crystal & symmetry & method & bulk modulus B$_0$ [GPa] & lab value \\
\hline
Ag$_8$Cu$_8$Hg$_8$MnGe$_7$S$_{32}$ & I$\bar{4}$ & r2SCAN & 67 & - \\
BaCrTeO$_6$ & C2 & r²SCAN+U & 99 & - \\
Ag$_{16}$Hg$_7$TiSn$_8$Se$_8$S$_{24}$ & Cm & r²SCAN+rVV10 & 50 & - \\
Ba$_5$Sb$_2$O$_2$ & P4/mmm & r2SCAN & 40 & - \\
AgZn2Al & R-3m & r²SCAN+rVV10 & 101 & - \\
Dy$_3$Hg$_4$Cd & R$\bar{3}$m & r²SCAN+rVV10 & 77 & - \\
Zn3Te2Se & Cc & r²SCAN+rVV10 & 57 & - \\
CdNbOF$_5$·4H$_2$O & P2$_1$ & r²SCAN+U+rVV10 & 20 & - \\
Pd5Zn2P & Pbam & r2SCAN & 152 & - \\
AuBe5-type ZrNi5 & F-43m & r2SCAN & 197 & - \\
chalcopyrite cadmium tin diphosphide & - & r²SCAN+rVV10 & 68 & - \\
chalcopyrite-type zinc tin antimonide & - & r²SCAN+rVV10 & 50 & bulk modulus = 52.6 GPa (polycrystal, from pulse-echo speeds of sound extrapolated to zero porosity) \\
Mn$_2$VAl & Fm$\bar{3}$m & r2SCAN & 106 & - \\
beryllium perrhenate & P$\bar{3}$m1 & r2SCAN & 37 & - \\
Mg$_8$Al$_{15}$RuO$_{32}$ & R$\bar{3}$m & r2SCAN & 199 & - \\
ScZrSn & P4/nmm & r2SCAN & 84 & - \\
CaZn$_2$Te$_3$ & Cc & r²SCAN+rVV10 & 36 & - \\
Li24RuNb7O28 & P1 & r2SCAN & 104 & - \\
MnVO$_4$ & Imma & r²SCAN+U & 129 & - \\
Pd6Au2Al & C2/m & r2SCAN & 174 & - \\
Zr$_{27}$PTe$_{26}$ & P$\bar{6}$m2 & r2SCAN & 101 & - \\
Cu$_2$ZnSnTe$_2$Se$_2$ & P1 & r2SCAN & 57 & - \\
Mg$_7$RuBe$_8$Si$_{16}$P$_{32}$ & P1 & r2SCAN & 89 & - \\
TaV15Si8O56 & R3 & r2SCAN & 66 & - \\
Ni$_3$TeSe & R3 & r²SCAN+rVV10 & 113 & - \\
AlSb$_2$Te$_2$Cl$_4$ & P$\bar{1}$ & r²SCAN+rVV10 & 15 & - \\
CuZnGaSe$_3$ & Cm & r2SCAN & 67 & - \\
AcMnO$_3$ & Pm$\bar{3}$m & r2SCAN & 187 & - \\
FePd$_4$ & I4/m & r2SCAN & 184 & - \\
Mg2Pd5Sb & Pbam & r2SCAN & 133 & - \\
Fe$_7$Ni$_5$ & Cmmm & r2SCAN & 187 & - \\
ThNi5Si3 & Pnma & r2SCAN & 178 & - \\